{"compound": "Cd3AsI3", "space_group": "Pmm2, #25", "method": "r2SCAN+rVV10", "net moment [μB per atom]": 0.00}
{"compound": "K2ZrSb2O6", "space_group": "R-3m, #166", "method": "r²SCAN", "net moment [μB per atom]": 0.00}
{"compound": "PbF4", "space_group": "I4/mmm", "method": "r²SCAN", "net moment [μB per atom]": 0.00}
{"compound": "InOI", "space_group": "Pmmn, #59", "method": "optB86b-vdW", "volume [Å³ per atom]": 24.5}
{"compound": "Pb2TmSbO6", "space_group": "C2/c, #15", "method": "r²SCAN", "remark": "4f moments left out", "net moment [μB per atom]": 0.00}
{"compound": "Ni2SbTe2", "space_group": "R3m, #160", "method": "r2SCAN+rVV10", "density [g/cm³]": 7.70, "cohesive energy [eV/atom]": 3.80, "states at Fermi level [per eV per atom]": 0.464}
{"compound": "AgP2", "space_group": "P2_1/c, #14", "method": "HSE06", "volume [Å³ per atom]": 19.8, "experimental value": "volume = 18.76 Å³/atom (diffraction)"}
{"compound": "Li2AuBi2", "space_group": "I4_1/amd, #141", "method": "r2SCAN+rVV10", "net moment [μB per atom]": 0.00}
{"compound": "TiTaH3", "space_group": "Pmm2, #25", "method": "PBEsol", "energy of formation [eV per atom]": -0.38}
{"compound": "CH3NH3SnI3", "space_group": "Pm", "method": "r2SCAN+rVV10", "density [g/cm³]": 3.69, "energy above competing phases [meV/atom]": 41, "cohesive energy [eV/atom]": 3.25}
{"compound": "Be", "space_group": "R-3m", "method": "r2SCAN+rVV10", "calculated band gap [eV]": 0.00, "experimental value": "Be (P63/mmc): band gap = 0 eV (a metal, no gap)"}
{"compound": "Tm2O2S", "space_group": "P-3m1, #164", "method": "phonons at Γ and the response to a field (PBEsol)", "static permittivity, as AMSET was given it": 13.3, "polar phonon's effective energy [meV]": 55}
{"compound": "TlSH", "space_group": "P2_1/m, #11", "method": "r2SCAN+rVV10", "net moment [μB per atom]": 0.00}
{"compound": "NaCd(SCN)3", "space_group": "P63/m", "method": "r²SCAN", "energy of formation [eV per atom]": -0.04}
{"compound": "LiVIrIn", "space_group": "F-43m, #216", "method": "HSE06", "calculated least direct gap [eV]": 1.03}
{"compound": "RbKSn4", "space_group": "F-43m, #216", "method": "r²SCAN", "width of the hyperbolic range of photon energy [eV]": 0.00, "chroma C*": 9, "lightness L*": 94, "redness a*": -1, "yellowness b*": 8, "least plasma energy over polarisations [eV]": 7.28}
{"compound": "NaHoTiO4", "space_group": "P-42_1m, #113", "method": "r²SCAN", "remark": "4f moments left out", "net moment [μB per atom]": 0.00}
{"compound": "Lu2ZrSe4", "space_group": "Cmmm, #65", "method": "r2SCAN+rVV10", "remark": "the magnetic order is undecided", "largest atomic moment [μB]": 0.25, "magnetisation [T]": 0.00, "size of the spin polarisation at Fermi level [%]": 0.0, "lead of parallel spins over the best other order [meV per magnetic atom]": -3}
{"compound": "CaYSe2", "space_group": "R-3m, #166", "method": "r²SCAN", "volume [Å³ per atom]": 24.7}
{"compound": "Hf2(CN2)N2", "space_group": "P-3m1", "method": "r²SCAN", "remark": "without LO-TO splitting", "top optical phonon [cm⁻¹]": 2112}
{"compound": "Bi4O7", "space_group": "P2_12_12_1, #19", "system": "no spin", "method": "r2SCAN+rVV10", "volume [Å³ per atom]": 15.2, "experimental value": "Bi4O7 (P-1): volume = 15.47 Å³/atom (diffraction)"}
{"compound": "AgHg2TaF6", "space_group": "P-31m", "method": "r2SCAN, from the optical spectrum", "plasma energy of the free electrons [eV]": 4.37}
{"compound": "BaMgMo2O8", "space_group": "P-3m1", "method": "HSE06", "calculated band gap [eV]": 5.71}
{"compound": "Na2SnF6", "space_group": "P4_2/mnm, #136", "method": "r2SCAN+rVV10", "volume [Å³ per atom]": 13.9}